Calculations on InAlPAs (space group Pmm2) (at 1 GPa) with PET-OMAD-S (machine-learned potential) yield a volume per atom of 23.7 Å^3/atom.
With GFN1-xTB (tight binding), we obtain for In<sub>5</sub>GaN<sub>6</sub> (space group P3m1) (+1.5% (0001) biaxial strain) a volume per atom of 16.9 Å^3/atom.
With BLYP, we obtain for stannic oxide (space group P4<sub>2</sub>/nmc) a volume per atom of 12.7 Å^3/atom. When SnO2 (P42/mnm) is measured, the volume is 11.91 Å³/atom (diffraction).
Calculations on zinc blende mercuric selenide (-1.2% (111) biaxial strain) with PBE yield a volume per atom of 30.2 Å^3/atom. Experiment gives unstrained HgSe (F-43m) a volume of 28.07 Å³/atom (diffraction).
With PBEsol, we obtain for rock-salt SrSe (space group Fm-3m) a volume per atom of 29.9 Å^3/atom. When it is measured, the volume is 30.23 Å³/atom (diffraction).
With r²SCAN, we obtain for niobium monophosphide (space group P-6m2) a volume per atom of 16.0 Å^3/atom.
Calculations on Nb<sub>2</sub>TiWO<sub>8</sub> (space group Cm) (at p = 3 GPa) with PET-OMat-S (machine-learned potential) yield a volume per atom of 13.5 Å^3/atom.
Calculations on TaCoGe<sub>2</sub>Si<sub>2</sub> (space group R3m) with PBE yield a volume per atom of 15.8 Å^3/atom.
With PBEsol, we obtain for In<sub>2</sub>GaAlSb<sub>4</sub> (space group Pm) a volume per atom of 31.6 Å^3/atom.
With MACE-MPA-0+D3(BJ) (machine-learned potential), we obtain for Na<sub>2</sub>TaNbO<sub>6</sub> (space group Pm) (remark: doubtful) a volume per atom of 12.7 Å^3/atom.
With rigid-ion Morse (force field), we obtain for Mg<sub>4</sub>Zn<sub>3</sub>O<sub>7</sub> (space group R-3m) (R-3m-ordered, unlike-pair fraction 14%) a volume per atom of 9.3 Å^3/atom.
Calculations on cuprostibite (dicopper antimonide) (+0.75% (001) biaxial strain) with PBE yield a volume per atom of 16.8 Å^3/atom. Measurements on unstrained Cu2Sb (P4/nmm) find a volume of 16.28 Å³/atom (diffraction).